Simulation summary

r2SCAN gives V$_{5}$Cr$_{2}$B$_{12}$ [Immm] a maximum local moment m$_{max}$ of 1.21 Bohr magnetons, a saturation magnetisation μ_0M_s of 0.00 T, an absolute value of the spin polarization at E$_{F}$ of 0.00 % and a ferromagnetic stabilization energy relative to the lowest competing magnetic order of -60 meV per magnetic atom.
r2SCAN gives LaMn$_{3}$AlN$_{4}$ [P$\bar{4}$] a maximum local moment m$_{max}$ of 3.54 Bohr magnetons, a saturation magnetisation μ_0M_s of 0.00 T and a ferromagnetic stabilization energy relative to the lowest competing magnetic order of -343 meV per magnetic atom.
r2SCAN gives Co$_{3}$Pt$_{4}$Sb [P4/mmm] a maximum local moment m$_{max}$ of 2.23 Bohr magnetons, a saturation magnetisation μ_0M_s of 0.67 T, an absolute value of the spin polarization at E$_{F}$ of 34 % and a ferromagnetic stabilization energy relative to the lowest competing magnetic order of 10 meV per magnetic atom.
r2SCAN+U predicts that Sr$_{2}$FeCrO$_{5}$ [Ima2] has a maximum local moment m$_{max}$ of 3.68 Bohr magnetons, a saturation magnetisation μ_0M_s of 0.00 T and a ferromagnetic stabilization energy relative to the lowest competing magnetic order of -130.3 meV per magnetic atom.
r2SCAN gives Ba$_{3}$Ti$_{6}$Ta$_{2}$O$_{21}$ [P6$_{3}$/mcm] (remark: the magnetic order is undecided) a maximum local moment m$_{max}$ of 0.14 Bohr magnetons, a saturation magnetisation μ_0M_s of 0.06 T and an absolute value of the spin polarization at E$_{F}$ of 100 %.
r2SCAN gives Na$_{2}$LiMnAs$_{2}$ [Ibam] a maximum local moment m$_{max}$ of 3.83 Bohr magnetons, a saturation magnetisation μ_0M_s of 0.38 T, an absolute value of the spin polarization at E$_{F}$ of 100 % and a ferromagnetic stabilization energy relative to the lowest competing magnetic order of 10 meV per magnetic atom.
r2SCAN+U predicts that BeAlMoO$_{4}$ [Pnma] has a maximum local moment m$_{max}$ of 1.76 Bohr magnetons, a saturation magnetisation μ_0M_s of 0.00 T and a ferromagnetic stabilization energy relative to the lowest competing magnetic order of -16 meV per magnetic atom.
r2SCAN+rVV10 gives Y$_{4}$FeAs$_{4}$O [Pc] a maximum local moment m$_{max}$ of 3.12 Bohr magnetons, a saturation magnetisation μ_0M_s of 0.00 T, an absolute value of the spin polarization at E$_{F}$ of 0.00 % and a ferromagnetic stabilization energy relative to the lowest competing magnetic order of -135 meV per magnetic atom.
r2SCAN gives LaCr$_{3}$ [R$\bar{3}$m] a maximum local moment m$_{max}$ of 2.96 Bohr magnetons, a saturation magnetisation μ_0M_s of 0.00 T and an absolute value of the spin polarization at E$_{F}$ of 0.00 %.
r2SCAN gives Co$_{4}$Sn$_{5}$ [Cmcm] (remark: the magnetic order is undecided) a maximum local moment m$_{max}$ of 1.43 Bohr magnetons, a saturation magnetisation μ_0M_s of 0.00 T, an absolute value of the spin polarization at E$_{F}$ of 0.00 % and a ferromagnetic stabilization energy relative to the lowest competing magnetic order of -19 meV per magnetic atom.
r2SCAN gives Ca$_{5}$LaCo$_{6}$N$_{6}$ [P2$_{1}$/m] a maximum local moment m$_{max}$ of 1.39 Bohr magnetons, a saturation magnetisation μ_0M_s of 0.00 T, an absolute value of the spin polarization at E$_{F}$ of 0.00 % and a ferromagnetic stabilization energy relative to the lowest competing magnetic order of -166 meV per magnetic atom.
r2SCAN+U predicts that WO$_{2}$ [P4$_{2}$/mnm] has a maximum local moment m$_{max}$ of 1.01 Bohr magnetons, a saturation magnetisation μ_0M_s of 0.67 T, an absolute value of the spin polarization at E$_{F}$ of 100 % and a ferromagnetic stabilization energy relative to the lowest competing magnetic order of 19.4 meV per magnetic atom.
r2SCAN predicts that GeRu$_{2}$O$_{6}$ [P2/c] has a maximum local moment m$_{max}$ of 0.94 Bohr magnetons and a saturation magnetisation μ_0M_s of 0.00 T.
r2SCAN+rVV10 gives AuVSe$_{2}$ [P2$_{1}$/m] a maximum local moment m$_{max}$ of 1.76 Bohr magnetons, a saturation magnetisation μ_0M_s of 0.00 T, an absolute value of the spin polarization at E$_{F}$ of 0.00 % and a ferromagnetic stabilization energy relative to the lowest competing magnetic order of -11.4 meV per magnetic atom.
r2SCAN+U gives ScTi$_{3}$O$_{6}$ [C2] a maximum local moment m$_{max}$ of 0.65 Bohr magnetons and a saturation magnetisation μ_0M_s of 0.00 T.
r2SCAN predicts that Ti$_{2}$ReO$_{6}$ [P4$_{2}$/mnm] has a maximum local moment m$_{max}$ of 0.44 Bohr magnetons, a saturation magnetisation μ_0M_s of 0.00 T, an absolute value of the spin polarization at E$_{F}$ of 0.00 % and a ferromagnetic stabilization energy relative to the lowest competing magnetic order of -11 meV per magnetic atom.
r2SCAN+U+rVV10 predicts that FeZrF$_{7}$ [C2/m] has a maximum local moment m$_{max}$ of 4.09 Bohr magnetons, a saturation magnetisation μ_0M_s of 0.00 T and a ferromagnetic stabilization energy relative to the lowest competing magnetic order of -51 meV per magnetic atom.
HSE06 gives KLaReTcO6 [P21/m] a maximum local moment m$_{max}$ of 1.45 Bohr magnetons, a saturation magnetisation μ_0M_s of 0.00 T and a ferromagnetic stabilization energy relative to the lowest competing magnetic order of -405 meV per magnetic atom.
PBEsol predicts that HfFeGaH [P4/nmm] has a maximum local moment m$_{max}$ of 2.00 Bohr magnetons, a saturation magnetisation μ_0M_s of 0.50 T, an absolute value of the spin polarization at E$_{F}$ of 17 % and a ferromagnetic stabilization energy relative to the lowest competing magnetic order of 8 meV per magnetic atom.
r2SCAN+rVV10 predicts that ScVTe$_{2}$ [P$\bar{3}$m1] has a maximum local moment m$_{max}$ of 2.47 Bohr magnetons, a saturation magnetisation μ_0M_s of 0.30 T, an absolute value of the spin polarization at E$_{F}$ of 32 % and a ferromagnetic stabilization energy relative to the lowest competing magnetic order of 19 meV per magnetic atom.
r2SCAN predicts that BaMnGe [P4/nmm] has a maximum local moment m$_{max}$ of 4.09 Bohr magnetons, a saturation magnetisation μ_0M_s of 0.00 T, an absolute value of the spin polarization at E$_{F}$ of 0.00 % and a ferromagnetic stabilization energy relative to the lowest competing magnetic order of -231 meV per magnetic atom. Experimentally, it has an ordered moment of 3.7 μB (powder, for Mn, neutron diffraction).
r2SCAN+rVV10 gives LuMgTiH$_{7}$ [C2/m] a maximum local moment m$_{max}$ of 0.41 Bohr magnetons, a saturation magnetisation μ_0M_s of 0.00 T and an absolute value of the spin polarization at E$_{F}$ of 1 %.
r2SCAN+rVV10 predicts that CoRhZrTe6 [Pm, monoclinic] has a maximum local moment m$_{max}$ of 1.39 Bohr magnetons and an absolute value of the spin polarization at E$_{F}$ of 33 %.
r2SCAN predicts that VS [P63/mmc] has a maximum local moment m$_{max}$ of 2.22 Bohr magnetons, a saturation magnetisation μ_0M_s of 0.00 T and a ferromagnetic stabilization energy relative to the lowest competing magnetic order of -352 meV per magnetic atom.